First-principles data

When the (110) surface of RuRhAl2 (P4/mmm) (10.5 Å film) is calculated with LDA (remark: doubtful: it includes the strain energy of another functional's geometry), the surface energy γ is 2.55 J/m^2. When Sr2NbTiO6 (P4/mmm) is calculated with PBE, the volume is 12.9 Å3/atom. When a neutral S vacancy (next to 3 Mo) in TaMoS4 (P-6m2) (24-atom cell, from the pure elements) is calculated with PBE+D3(BJ), the defect formation enthalpy ΔH_f is 3.56 eV. We ran LDA on a nanosheet of ordered Sn0.5Ge0.5Se (Pmc21) (2 monolayers) (remark: doubtful) and found that its valence band maximum below the vacuum level is 5.17 eV. We ran RPBE on AlCMnV (P-6m2) and found that its near-Fermi-level density of states (DOS, window half-width ≈ 0.4 eV) is 0.722 states/eV per atom, its spin polarisation near the Fermi level is 4.47 % and its largest local spin magnetic moment μ_spin is 1.337 Bohr magnetons. We ran PBE on the (100) surface of Mg5S3Te2 (I-4m2) (6.4 Å film) and found that its average nearest-neighbour interatomic distance is 2.519 angstrom, its slab thickness d between the centres of the outermost atoms is 5.005 angstrom and its separation of the closest pair of atoms is 2.412 angstrom. We ran LDA on the (010) surface of MgCdZn2O4 (Amm2) (8.0 Å film) and found that its work function φ is 5.35 eV. When As_Se in trigonal selenium (P3121) (on 1 of 27 sublattice sites) is calculated with PBE (remark: doubtful), the substitutional energy is 0.19 eV. When Sb substituting for Si (next to 4 Ge) in Ge3Si2C (P3m1) (1 in 8) is calculated with PBEsol, the near-Fermi-level density of states (DOS, window half-width ≈ 0.4 eV) is 0.161 states/eV per atom. When P substituting for N (next to 6 Mo) in NbMoCN (P3m1) (1 in 8) is calculated with PBE, the cell parameter a is 2.985 angstrom, the c lattice constant is 11.56 angstrom, the mean distance between the dopant and its 6 nearest neighbours is 2.361 angstrom and the relative change in volume per atom is 3.016 %. When CsSrCl3 (Cmcm) is calculated with PBE, the CBM effective mass is 0.43 m_0. When Hf3S4Se2 (C2/m) is calculated with PBE+D3(BJ), the volume is 22.5 Å3/atom. We ran r2SCAN+D3(BJ) on ordered HfSe1.75Te0.25 (Pm) and found that its theoretical energy of the lowest unoccupied state relative to the highest occupied state is 0.170 eV. When GeLi8O8Si (Amm2) is calculated with PBEsol, the theoretical E_g is 4.58 eV. We ran r2SCAN on neutral V_Si in CeCo2Si2 (I4/mmm) (25-atom supercell) (remark: doubtful: the average over energy may be far from the value at the Fermi level itself, and can even change the other way) and found that its near-Fermi-level density of states (DOS, window half-width ≈ 0.4 eV) is 1.139 states/eV per atom. We ran SevenNet-0 (machine-learned potential) on the (010) surface of ordered Hf0.5Ti0.5Si (P21/m) (5.5 Å thick film) and found that its surface energy γ is 1.86 J/m^2. We ran r2SCAN on neutral V_Na (13-fold site) in Cu4Na2S3 (C2/m) (36-atom supercell) and found that its mean radial shift ⟨Δr⟩ of the defect's first neighbours (negative if inward) is -0.022 angstrom and its largest displacement magnitude among host-lattice atoms is 0.217 angstrom. When the (100) surface of ordered Sn0.5Ge0.5O2 (P-421m) (6.9 Å thick film) is calculated with PBE0@PBE, the theoretical E_g is 4.10 eV. We ran optB88-vdW on the (110) surface of Ca2MnO8Ti2 (C2/m) (15.6 Å thick film) and found that its net magnetic moment μ is 0.23 Bohr magnetons per atom. We ran PBEsol on the (001) surface of titania (Pnma) (13.5 Å thick film) and found that its electron affinity χ is 4.01 eV. Experiment gives TiO2 (rutile, P42/mnm) an electron affinity of 4 eV (single crystal, vacuum-reduced n-type, derived using Au work function 4.9 eV, Au Schottky barrier height). When ordered InS0.5Se0.5 (Cm) is calculated with PBE+D3(BJ), the theoretical E_g is 0.53 eV. When PtRu (P-6m2) is calculated with PBEsol, the theoretical E_g is 0.00 eV. We ran PBEsol on B1 rubidium hydride and found that its cell parameter a is 5.907 angstrom. Experiment gives it a = 6.05 Å (powder, 300 K). We ran r2SCAN on AlCTi2 MAX phase and found that its near-Fermi-level density of states (DOS, window half-width ≈ 0.4 eV) is 0.361 states/eV per atom.